Computed values

Within revPBE+D3, ZB InAs is found to have a second-order elastic constant C33 of 76.2 GPa, a second-order elastic constant C44 of 34.5 GPa and a second-order elastic constant C66 of 34.5 GPa. Experimentally, InAs (F-43m) has a C44 of 39.59 GPa (single crystal, 293 K).
Within PBE0, lithium nitride (LiN3) in C2/m, monoclinic is found to have a formation energy of -0.04 eV/atom. As measured, it has a formation enthalpy of 2.6 kcal/mol (298 K).
Within LDA, diaspore (AlO(OH)) is found to have a volume of 7.1 Å^3/atom. When it is measured, the volume is 7.38 Å³/atom (diffraction).
Within rev-vdW-DF2, La3Ni intermetallic in Pnma, orthorhombic is found to have an a of 7.093 Å, a cell length b of 10.107 Å and a c lattice constant of 6.518 Å.
P2Se5 in P21/c was studied in SCAN, where its a equals 7.007 Å, its cell length b equals 20.972 Å, its c lattice constant equals 5.920 Å and its β angle equals 114.10 deg.
Within PBE, KF in Fm-3m is found to have a volume of 19.8 Å^3/atom. In the lab, it shows a volume of 19.11 Å³/atom (diffraction).
Within PBE0, cubic BaZrO3 (on the r2SCAN structure) is found to have a theoretical energy band gap of 5.44 eV. When BaZrO3 (Pm-3m) is measured, the band gap is 5.02 eV (powder, diffuse reflectance).
Within r²SCAN+D4, gadolinium boride (GdB6) in Pm-3m, cubic is found to have a theoretical energy band gap of 0.00 eV.
L21 Co2MnSn was studied in LDA, where its local spin moment on Co equals 1.00 μ_B and its local spin moment on Mn equals 2.98 μ_B. Measurements on Co2MnSn (Fm-3m) find an ordered moment of 0.75 μB (L2_1, for Co) and an ordered moment of 3.6 μB (L2_1, for Mn).
β-Ag2Te in P21/c was studied in r²SCAN+rVV10, where its energy required to separate the solid into free neutral atoms equals 3.03 eV/atom. Measurements on Ag2Te (P21/c) find a cohesive energy of 2.82 eV per atom (heats of formation).
Within vdW-DF2, TiCl4 in P21/c is found to have an a of 9.835 Å, a cell length b of 6.567 Å, a c lattice constant of 9.845 Å and a β angle of 102.00 deg.
Li2In2GeS6 in Cc, monoclinic was studied in r2SCAN, where its a equals 12.299 Å, its cell length b equals 7.163 Å, its c lattice constant equals 12.246 Å and its β angle equals 110.04 deg. In experiments on it, a = 12.165, b = 7.084, c = 12.131 Å (single crystal, 296 K, single-crystal diffraction, on the paper's own axes).